Computed values

crystal; space group; system; theory; remark; result; lab value
antifluorite Mg2Ge; #225; (111) slab, 14.7 Å film; HSE06@PBE; -; electron affinity 2.62 eV; -
trigonal MoSi3C4; #156; N_C center (site 4 of 4), 1 in 16; MACE-MPA-0 (machine-learned potential); -; substitution energy -1.45 eV; -
β-RuP4; -; -; DFT-r2SCAN; -; volume 15.6 Å³ per atom; volume = 15.44 Å³/atom (diffraction)
hexagonal WMo2C3; #187; Cr_W center, 1 in 4; DFT-PBEsol; doubtful: it includes the strain energy of another functional's geometry; substitution energy 0.71 eV; -